Computed values

crystal  space group  system  method  remark  result  experimental value
Cs4CrReP4  C2/m  -  r²SCAN+rVV10  the magnetic order is undecided  maximum local magnetic moment 1.98 μB; μ_0M_s 0.00 T; absolute value of the spin polarization at E_F 0.0 %; energetic preference for ferromagnetism over the lowest-lying alternative ordering -0.3 meV per magnetic atom  -
Li3NbS4  I-42m  -  r2SCAN  -  net spin moment 0.00 μB per atom  -
Fe2O3  C2  -  r2SCAN  -  net spin moment 0.50 μB per atom  Fe2O3 (maghemite (γ)): saturation moment per atom = 0.486 μB (0 K)
NbRhPd2  P4/mmm  -  r2SCAN  -  average volume per atom 15.0 Å^3/atom  -
Lu2CaS4  Pnma  -  HSE06  -  average volume per atom 23.6 Å^3/atom  volume = 22.62 Å³/atom (diffraction)
AlNi2Si  P6_3/mmc  compare: mixture  RPBE  -  V_RPBE 12.63 Å^3/atom; formation energy computed using the RPBE functional -0.553 eV atom⁻¹  -
černýite (copper cadmium tin sulfide)  -  -  PBE  -  formation enthalpy -0.42 eV atom⁻¹  -
Ge2O3Br2  R-3  -  r²SCAN+D4  -  net spin moment 0.00 μB per atom  -
beta-diniobium carbide  -  -  r²SCAN+rVV10  -  calculated E_g 0.00 eV  NbC0.5 (alloy, orthorhombic): band gap = 0 eV (a metal, no gap)
TiThO4  I4_1/a  -  r2SCAN  -  crystal density 7.27 g/cm^3; signed distance to the hull of all other phases (positive above) 17 meV/atom; cohesive energy (E_coh) 7.39 eV atom⁻¹  -
LiOsO2F2  P-421m  -  r2SCAN  -  maximum local magnetic moment 0.98 μB; μ_0M_s 0.00 T; energetic preference for ferromagnetism over the lowest-lying alternative ordering -150.5 meV per magnetic atom  -
CrV3AsSe3  Pm  -  r2SCAN  -  average volume per atom 18.0 Å^3/atom  -
CuNi3O4  Pm-3m  -  r²SCAN+U  -  net spin moment 0.00 μB per atom  -
Fe2NaO3  P-3m1  -  r2SCAN  -  crystal density 4.91 g/cm^3; signed distance to the hull of all other phases (positive above) 69 meV/atom; cohesive energy (E_coh) 4.76 eV atom⁻¹; density of states at the Fermi level 0.26 per eV per atom  -
In2BaSiS6  P1  -  r²SCAN+rVV10  -  net spin moment 0.00 μB per atom  -
Y2SnTe3  P-4m2  -  HSEsol  -  net spin moment 0.00 μB per atom  -
TiCsF4  Imma  -  r2SCAN  -  crystal density 3.65 g/cm^3; signed distance to the hull of all other phases (positive above) 54 meV/atom; cohesive energy (E_coh) 4.95 eV atom⁻¹  -
CsBaBr3  Cmcm  -  HSEsol  -  calculated direct gap E_g^dir 5.63 eV; crystal density 4.02 g/cm^3; signed distance to the hull of all other phases (positive above) 41 meV/atom  CsBaBr3 (phase not stated): density = 3.8 g/cm³ (single crystal, Eu-doped)
InCdRhLi2  R3m  -  r²SCAN+rVV10  -  crystal density 6.90 g/cm^3; signed distance to the hull of all other phases (positive above) 28 meV/atom; cohesive energy (E_coh) 2.94 eV atom⁻¹; density of states at the Fermi level 0.33 per eV per atom  -
PdFeF4  Cmmm  -  r²SCAN+U  -  net spin moment 0.00 μB per atom  -
NaNbS2  P63/mmc  -  PBE  -  average volume per atom 18.0 Å^3/atom  volume = 17.81 Å³/atom (diffraction)
MnGdBr  P-3m1  -  PBE  -  net spin moment 0.00 μB per atom  -
Cl2O2F4  P1  -  diffusion Monte Carlo on cohesion (with LDA's fixed nodes)  -  DMC cohesive energy 1.70 eV atom⁻¹  -
BaCa2Tl  I-4  -  r²SCAN+rVV10  -  formation enthalpy -0.29 eV atom⁻¹  -
Nb3MoCo8Al4  Pm-3m  -  r2SCAN  -  crystal density 7.64 g/cm^3; signed distance to the hull of all other phases (positive above) 7 meV/atom; cohesive energy (E_coh) 5.22 eV atom⁻¹; density of states at the Fermi level 0.17 per eV per atom  -
InAgRb2Br6  Pmc2_1  -  HSE06  -  calculated E_g 2.00 eV  -
LiRbF2  C2/c  -  r²SCAN0  -  formation enthalpy -3.07 eV atom⁻¹  -
Pb2K2Se3  I2_13  -  r²SCAN+rVV10  -  calculated E_g 1.42 eV  -
Ga2Sr3P4  C2/c  gap: HSE06, wavelength: 589, thickness: 500  an independent-particle absorption spectrum (r²SCAN+rVV10, shifted to HSE06's gap)  -  calculated blueshift of the optical absorption onset from the electronic band gap 0.54 eV; index of refraction at 589 nm 3.29; refractive-index anisotropy at 589 nm 0.275  -
cesium tin chloride  R3m  -  G0W0 with the Wannier-Mott model (from r²SCAN)  -  G0W0-BSE energy of the first direct exciton 2.37 eV  -
CuK5Sb2  R-3m  -  HSE06  -  calculated direct gap E_g^dir 1.56 eV  -
NaH2F3  P-1  -  HSE06  -  calculated E_g 9.59 eV  -